Calculated properties

* MgB2TiO6 (R-3), (11-20)-plane biaxial strain: +0.8%: GGA-PBE unit cell dimension c 14.89 Å, crystallographic density Dx 3.319 g/cm³, mean nearest-neighbour (NN) spacing 1.524 Å, minimum first-shell coordination distance d_min of O 1.387 Å, longest O bond length in the first coordination shell 1.389 Å, strain perpendicular to the (11-20) plane -0.395 %
* ordered W0.5Mo0.5O3 (P4mm): r²SCAN (remark: doubtful) unit cell dimension c 4.013 Å, mean nearest-neighbour (NN) spacing 1.811 Å, minimum first-shell coordination distance d_min of Mo 1.707 Å
* ordered LiTa0.5Nb0.5O3 (R3), ε_[11-20] = +0.8%, uniaxial: GGA-PBEsol unit cell dimension c 13.77 Å, crystallographic density Dx 6.034 g/cm³, mean nearest-neighbour (NN) spacing 1.933 Å, minimum first-shell coordination distance d_min of Li 2.040 Å, longest Li bond length in the first coordination shell 2.294 Å, ⟨ε⊥⟩ -0.163 %
* intermetallic SrHfCu10 (P6/mmm), (10-10)-plane biaxial strain: +1.5%: GGA-PBEsol unit cell dimension c 8.179 Å, crystallographic density Dx 8.671 g/cm³, mean nearest-neighbour (NN) spacing 2.520 Å, minimum first-shell coordination distance d_min of Hf 2.812 Å, longest Hf bond length in the first coordination shell 3.208 Å
* beta-anhydrous magnesium chloride, (0001)-plane biaxial strain: +1%: r2SCAN+D3(BJ) (remark: doubtful) unit cell dimension c 5.793 Å [experiment: unstrained MgCl2 (P-3m1): a = 3.641, c = 5.927 Å (diffraction)]
* β-trisilicon tetranitride (P63/m), (10-10)-plane biaxial strain: -0.75%: GGA-PBEsol unit cell dimension c 2.889 Å, crystallographic density Dx 3.207 g/cm³, mean nearest-neighbour (NN) spacing 1.731 Å, minimum first-shell coordination distance d_min of Si 1.729 Å, longest Si bond length in the first coordination shell 1.741 Å, strain perpendicular to the (10-10) plane 0.557 % [experiment: unstrained Si3N4 (P63/m): density = 3.25 g/cm³ (ceramic, 298 K, hot-pressed commercial grade, NC 132); unstrained Si3N4 (β, P63/m): a = 7.61, c = 2.91 Å]
* Pt2Bi (P4/nmm), -1% biaxial strain in the (100) plane: GGA-PBE unit cell dimension c 7.386 Å, crystallographic density Dx 16.59 g/cm³, mean nearest-neighbour (NN) spacing 2.828 Å, minimum first-shell coordination distance d_min of Pt 2.784 Å, longest Pt bond length in the first coordination shell 2.924 Å, strain perpendicular to the (100) plane 1.746 %
* NaNbS2 (P63/mmc), +3% biaxial strain in the (10-10) plane: GGA-PBE unit cell dimension c 14.69 Å, crystallographic density Dx 3.959 g/cm³, mean nearest-neighbour (NN) spacing 2.603 Å, minimum first-shell coordination distance d_min of S 2.506 Å, longest S bond length in the first coordination shell 2.540 Å, strain perpendicular to the (10-10) plane -1.435 % [experiment: unstrained NaNbS2 (P63/mmc): a = 3.366, c = 14.52 Å (diffraction)]
* InGaSb2 (P3m1), -1% biaxial strain in the (10-10) plane: GGA-PBEsol unit cell dimension c 7.278 Å, crystallographic density Dx 5.702 g/cm³, mean nearest-neighbour (NN) spacing 2.683 Å, minimum first-shell coordination distance d_min of Ga 2.641 Å, longest Ga bond length in the first coordination shell 2.700 Å, strain perpendicular to the (10-10) plane 0.693 %
* dinickel boride (I4/mcm), (100)-plane biaxial strain: -1%: GGA-PBE unit cell dimension c 4.223 Å, crystallographic density Dx 8.147 g/cm³, mean nearest-neighbour (NN) spacing 2.119 Å, minimum first-shell coordination distance d_min of Ni 2.122 Å, longest Ni bond length in the first coordination shell 2.711 Å [experiment: unstrained Ni2B (CuAl2 type, I4/mcm): density = 7.9 g/cm³; unstrained Ni2B (I4/mcm): a = 4.991, c = 4.247 Å (XRD)]
* Sn2Si4C3Ge3 (P3m1): rev-vdW-DF2 unit cell dimension c 21.24 Å, crystallographic density Dx 4.812 g/cm³, mean nearest-neighbour (NN) spacing 2.168 Å
* ordered W0.75Mo0.25Te2 (P-6m2), ε_[11-20] = -1.2%, uniaxial: rev-vdW-DF2 unit cell dimension c 28.27 Å, crystallographic density Dx 9.145 g/cm³, mean nearest-neighbour (NN) spacing 2.730 Å, minimum first-shell coordination distance d_min of W 2.731 Å, longest W bond length in the first coordination shell 2.740 Å, ⟨ε⊥⟩ 0.216 %